Computed values

compound; symmetry; case; functional; remark; ionization potential [eV]; experiment
GaN; -; sheet; GGA-PBEsol; -; 5.39; -
HfZrTiSnS8; -; sheet; GGA-PBEsol; -; 6.32; -
BiCdO₂Br(010) surface; P2₁/m; 8.4 Å slab; GGA-PBE; -; 6.28; -
rutile HfO2; P42/mnm; (100) surface, 7.2 Å film; LDA; -; 7.86; -
silicon(IV) sulfide; P4₂/nmc; sheet, layer count 2; r²SCAN+D3(BJ); -; 5.85; -
AlIn₂As₃(010) surface; Imm2; 6.3 Å slab; WC; -; 4.95; -
carbon(111) surface; Fd3̄m; 12.3 Å slab, dangling bonds saturated with H; RPBE; -; 3.43; -
α-germanium monoselenide; Pnma; sheet, 1 layer thick; PBE0@PBE; -; 5.07; GeSe (orthorhombic (GeS-type, Pnma)): ionisation energy 5.47 eV (photoemission)
potassium hexafluorotitanate(IV); P3̄m1; (101̄0) facet, 10.1 Å slab; GGA-PBE; -; 7.47; -
Pb₃C₂Ge(112̄0) surface; P3m1; 8.0 Å slab; r²SCAN; -; 4.31; -
LiH; Fm-3m; (110) surface, 14.2 Å film; HSE; -; 5.01; -
PtSn₂S₃Se₃; Cm; sheet, layer count 2; rVV10; doubtful; 5.79; -
Si₂GeSn(112̄0) surface; P3m1; 6.2 Å slab, dangling bonds saturated with H; GGA-PBE; -; 5.09; -
zirconium oxide(100) surface; Pca2₁; 5.3 Å slab; GGA-PBEsol; -; 7.32; -
wurtzite cadmium(II) selenide(112̄0) surface; -; 4.3 Å slab; GGA-PBE; -; 5.90; CdSe (wurtzite, P63mc): ionisation energy 6.62 eV (photothreshold)
GeSiO4; Cmmm; (010) surface, 12.3 Å film; HSE06@PBE; -; 9.13; -
Hf2TiS6; C2/m; sheet, 1 layer; LDA; -; 6.28; -
AlIn₂ScN₄; -; (010) film, ≈8-Å-thick layer with the outermost N substituted by As, indices in the ordered crystal's lattice basis; GGA-PBE; -; 5.49; -
ZnCdSeTe(112̄0) surface; R3m; 8.6 Å slab; GGA-PBE; -; 5.47; -
Al₂Ga₂P₃Cl₃; -; (100) film, ≈10-Å-thick layer with the outermost P substituted by N, indices in the ordered crystal's lattice basis; HSE06@PBE; -; 7.03; -
rock-salt lithium chloride(110) surface; -; 16.1 Å slab; PBE+D3; -; 6.39; -
antimony(III) selenide; -; sheet; r²SCAN; -; 5.85; -
W2SeTe3; Pm; sheet, 1 layer; optB88-vdW; doubtful; 4.60; -
GaInSSe; P6₃mc; sheet, layer count 2; LDA; doubtful; 5.46; -
Pb₂SSe(110) surface; P4/mmm; 12.0 Å slab; LDA; -; 4.56; -
galena (lead sulphide); -; (110) facet, 8.3 Å slab; GGA-PBE; -; 4.42; PbS (Fm-3m): ionisation energy 5 eV (photoemission threshold)
W₄Se₇S; R3m; sheet, 1 layer thick; PBE+D3(BJ); doubtful; 5.04; -
MgSn₃O₄; -; sheet; r²SCAN; doubtful; 4.97; -
RbAuI3; C2/m; (100) surface, 11.7 Å film; optB88-vdW; -; 5.19; -
As₄SeS₅; -; sheet; WC; -; 5.92; -
tungsten disulphide; P6₃/mmc; sheet, layer count 2; HSE; -; 5.66; WS2 (R3m): ionisation energy 5.74 eV (film, 1 layer)
Sn₂SSe₃; Pc; sheet, layer count 2; r²SCAN+D3(BJ); doubtful; 6.33; -